DFT results

NbSn$_2$Se$_2$S$_4$ (space group #12), -1.5% biaxial strain in the (001) plane
functional: HSEsol
calculated E$_{gap}$: 0.00 eV

InGaSe$_2$ (space group #227)
functional: PET-OMat-S (machine-learned potential)
ΔE$_f$: -0.41 eV/atom

YGeTaO$_6$ (space group #149), -1% biaxial strain in the (0001) plane
functional: r²SCAN
ε$_⊥$ (normal to the (0001) plane): 1.113 %

K$_2$MnGeF$_6$ (space group #148), +2% biaxial strain in the (0001) plane, other dimensions held
functional: WC
magnetization M: 0.50 μB per atom

Sr$_2$Ca$_2$Sb$_2$Se (space group #139)
functional: BEEF-vdW
ΔE$_f$: -1.23 eV/atom

Zn$_3$MgO (space group #221)
functional: r²SCAN
ΔE$_f$: -0.11 eV/atom

Zn$_2$In$_2$S$_5$ (space group #160), -1.5% biaxial strain in the (11-20) plane
functional: SevenNet-l3i5+D3(BJ) (machine-learned potential)
average volume per atom: 21.7 A^3/atom
observed: unstrained Zn2In2S5 (R3m): volume 22.00 Å³/atom (diffraction)

Rh$_3$Ni (space group #166)
functional: GGA-PBEsol
ΔE$_f$: 0.04 eV/atom

In2PAs (space group R-3m)
functional: PET-OMat-S+D3(BJ) (machine-learned potential)
softest optical mode frequency at q = 0 (negative if unstable): 31.63 cm⁻¹

NaCuPS$_4$ (space group #82)
functional: PET-OMat-S (machine-learned potential)
remark: without LO-TO splitting
highest optical phonon frequency at Γ: 498 cm⁻¹

NaCuMnSe$_2$ (space group #8), -1.6% biaxial strain in the (001) plane
functional: GGA-PBEsol
average volume per atom: 19.6 A^3/atom

RuGe$_4$ (space group #152)
functional: SevenNet-0 (machine-learned potential)
elastic constant C$_{44}$: 13.09 GPa
ν$_{VRH}$: 0.445
aggregate compressional wave velocity V$_P$: 3.832 km s⁻¹
polycrystalline transverse sound velocity: 1.211 km s⁻¹
elastic Debye temperature θ$_D$: 157.5 K

CsNa2AsO4 (space group I-42m)
functional: HSE
ρ$_{calc}$: 3.875 g cm⁻³
mean nearest-neighbour (NN) spacing: 2.033 Å
lattice parameter along the a axis: 5.887 Å
mean bond length between the Na site and its 4 nearest neighbours: 2.401 Å

Sc$_2$PdRh (space group #123)
functional: PET-OMat-S (machine-learned potential)
average volume per atom: 17.6 A^3/atom

Y$_2$GeC (space group #194)
functional: GGA-PBEsol
bulk modulus B: 89 GPa

orthorhombic CaVO$_3$ (space group #62), at 2 GPa
functional: r²SCAN
magnetization M: 0.20 μB per atom